First-principles data

rhombohedral Ga2ScYN4 [R-3m] | PET-OMAD-S+D3(BJ) (machine-learned potential) | average volume per atom 10.8 Å³/atom
tetragonal SnSi2 [I4/mmm], -0.75% (110) biaxial strain | MACE-MPA-0 (machine-learned potential) | average volume per atom 19.6 Å³/atom
trigonal NaGe2 [P-3m1] | PET-OMat-S (machine-learned potential) | average volume per atom 24.6 Å³/atom
cubic ZrPbO3 [Pm-3m] | DFT-LDA (remark: doubtful) | average volume per atom 13.9 Å³/atom [observed: ZrPbO3 (Pbam): volume 14.27 Å³/atom (100 K, diffraction)]
tetragonal Co2LaB2 [I4/mmm], +0.8% (001) biaxial strain | SevenNet-0 (machine-learned potential) | average volume per atom 13.3 Å³/atom
orthorhombic Zn3CdS2Te2 [Cmm2], +1% uniaxial strain parallel to [001] | PET-OMAD-S (machine-learned potential) | average volume per atom 24.8 Å³/atom
SnPbSi [Pm] | PET-MAD-S 1.6 (machine-learned potential) | average volume per atom 31.6 Å³/atom
rhombohedral SnMgN2 [R3m], at 7.5 GPa | DFT (PBE) | average volume per atom 13.7 Å³/atom
rhombohedral NiCdO2 [R-3m], +1.2% (0001) biaxial strain | DFT (PBE) | average volume per atom 11.5 Å³/atom
tetragonal AlGaMgSe4 [I-4] | r2SCAN meta-GGA | average volume per atom 25.6 Å³/atom
rhombohedral AlBiScLaO6 [R3] | PET-OMAD-S (machine-learned potential) | average volume per atom 13.0 Å³/atom
Zr3Mo3Si2 [R32], +2% biaxial strain in the (0001) plane | PET-OMAD-S (machine-learned potential) | average volume per atom 16.9 Å³/atom